DFT results

PbAu2Se4 (I41/a); DFT (LDA); formation energy from the elements: -0.2 eV per atom
MgZnHf2O6 (R3); PET-OMAD-S (machine-learned potential); average volume per atom: 11 Å³/atom
CoPdPt2Ge2Si2 (I4mm), +0.5% biaxial strain in the (001) plane; PET-OMAD-S (machine-learned potential); average volume per atom: 14 Å³/atom
1T-NiTe2 (P-3m1), +0.75% biaxial strain in the (10-10) plane; DFT (LDA); computed band-gap energy: 0.0 eV [lab value: unstrained NiTe2 (P-3m1): band gap = 0 eV (a metal, no gap)]